At the HSE06 level, tetragonal Mg2TiVIr2Zn2 in P-4m2, No. 115 shows a mean atomic volume of 14.7 Å^3/atom.
According to PBEsol, tetragonal MgIn2SnN4 in I-42m, No. 121 has a computed direct band gap of 0.295 eV.
At the PBEsol level, trigonal RbTlZn2As2 in P-3m1, No. 164 shows a mass density of 6.066 g/cm^3, an average nearest-neighbor distance of 2.776 Å, a unit cell dimension a of 4.195 Å, a c-axis lattice parameter of 10.25 Å and a ⟨d_NN⟩ (As site, 3-fold coordination) of 2.426 Å.
At the HSE06+D3 level, monoclinic C6H9N3Se2 in P21, No. 4 shows a mean atomic volume of 13.3 Å^3/atom.
According to PBEsol, trigonal LaLuO3 in P3m1, No. 156 has an elastic Debye temperature θ_D of 271.3 K.
At the PET-OMat-S (machine-learned potential) level, tetragonal MnCo2Ni9 in P4/mmm, No. 123 shows a heat of formation of -0.03 eV per atom.
At the r2SCAN level, trigonal K2CaMnV2O8 in P-3m1, No. 164 shows an effective mass of electrons of 2.18 m_0.
At the PBEsol level, tetragonal Fr2CuCl5 in P4/mmm, No. 123 (remark: doubtful: the k-mesh, or the interpolation on it, may be too coarse) shows a magnetization M of 0.09 μB/atom.
At the r2SCAN level, Co2Se3 in R-3 shows a DOS within ~0.2 eV of E_F of 0.296 states/eV per atom, a spin polarisation near the Fermi level of 20.05 % and a largest atomic spin magnetic moment of 1.659 μ_B.
At the r2SCAN level, ZrRuSi in Pnma shows a DOS within ~0.4 eV of E_F of 0.434 states/eV per atom and an E − E(P-62m) of 10.55 meV/atom.
According to MACE-MPA-0 (machine-learned potential), trigonal Ba3SSe2 in P-3m1, No. 164 (-1% equibiaxial strain in (11-20)) has an elastic strain energy of 1.843 meV/atom and a mean biaxial stress (tension positive) of -0.830 GPa.
According to revTPSS, palmierite-type Ba3Nb2O8 has an effective mass of electrons of 0.43 m_0.
At the revTPSS level, orthorhombic ReCr5 in Cmmm, No. 65 (remark: doubtful: it includes the strain energy of another functional's geometry) shows a heat of formation of 0.04 eV per atom.
In experiments on La3V2N6 (I4/mmm), the volume is 14.01 Å³/atom (diffraction). According to r2SCAN, tetragonal La3V2N6 in I4/mmm, No. 139 has a mean atomic volume of 13.8 Å^3/atom.
According to EV93, FeZn6 in Fm-3m (+2% biaxial strain in the (111) plane) (remark: doubtful) has a largest atomic spin magnetic moment of 1.674 μ_B.
According to PET-OMat-S (machine-learned potential), Cu3AgPb2S4Se2 in P1 (remark: without LO-TO splitting) has a highest Γ-point phonon frequency of 306 1/cm.
According to r2SCAN, Al3S4 in Cmmm has a mean atomic volume of 17.5 Å^3/atom.
At the PBEsol level, orthorhombic Y2ZnN in Cmcm, No. 63 shows a mean atomic volume of 18.2 Å^3/atom.
According to MS-B86bl, rhombohedral Zn2Fe3Ge in R-3m, No. 166 (parallel (FM) spin order) has a mean atomic volume of 13.2 Å^3/atom.
According to r2SCAN, monoclinic ScZr5 in Cm, No. 8 (P = 0.5 GPa) has a unit cell dimension a of 11.69 Å, a lattice parameter b of 3.242 Å, a c-axis lattice parameter of 7.625 Å, a mass density of 5.920 g/cm^3, an average nearest-neighbor distance of 3.157 Å and a shortest bond length from Sc to its first coordination sphere of 3.158 Å.
At the r²SCAN+D3(BJ) level, rhombohedral LaH2Cl in R-3m, No. 166 shows a mean atomic volume of 17.2 Å^3/atom.
Experimentally, Cr3Ru (Pm-3n) has a = 4.683 Å (A15). At the r2SCAN level, A15 Cr3Ru in Pm-3n, No. 223 shows a mass density of 8.854 g/cm^3, an average nearest-neighbor distance of 2.360 Å, a unit cell dimension a of 4.586 Å and a ⟨d_NN⟩ (Ru site, 12-fold coordination) of 2.563 Å.
According to r2SCAN, rhombohedral Pb5Hf3Ti2O15 in R3m, No. 160 (P = 10 GPa) has a mean atomic volume of 12.7 Å^3/atom.
At the Stillinger-Weber (force field) level, trigonal CdZnS2 in P3m1, No. 156 (-2% equibiaxial strain in (0001)) shows an elastic strain energy of 8.535 meV/atom and a mean biaxial stress (tension positive) of -3.040 GPa.
At the LDA level, trigonal In2NBi in P3m1, No. 156 (remark: doubtful: it includes the strain energy of another functional's geometry) shows a heat of formation of -0.03 eV per atom.
According to r2SCAN, monoclinic ZrPtNi3Pd in Cm, No. 8 (ordered Cm structure with 33% unlike-atom pairs) has a mass density of 11.58 g/cm^3, an average nearest-neighbor distance of 2.502 Å, a unit cell dimension a of 8.342 Å, a lattice parameter b of 4.966 Å, a c-axis lattice parameter of 8.374 Å and an angle between the a and c axes of the conventional cell of 109.8 °.
At the r2SCAN level, Sc3GaSe3S3 in R3 shows a mean atomic volume of 22.1 Å^3/atom.
According to LDA, cubic YTiF6 in Fm-3m, No. 225 has a magnetization M of 0.12 μB/atom.
At the PET-OMat-S (machine-learned potential) level, tetragonal Ti5WCo4 in P4/mmm, No. 123 (P = 2.5 GPa) shows a mean atomic volume of 13.6 Å^3/atom.
According to B3LYP, Ba2LaAcO4Br2 in Amm2 has a computed direct band gap of 4.792 eV and an optical transition energy (median) of 9.815 eV.
At the r2SCAN level, tetragonal Nb7Ge in I4/mmm, No. 139 (+3% uniaxial deformation along [110]) shows a DOS within ~0.2 eV of E_F of 1.105 states/eV per atom, an elastic strain energy of 5.274 meV/atom and a uniaxial tensile stress (negative in compression) of 3.404 GPa.
At the r2SCAN level, orthorhombic HfCuPb in Pnma, No. 62 (-1% equibiaxial strain in (100)) shows a mean atomic volume of 19.1 Å^3/atom.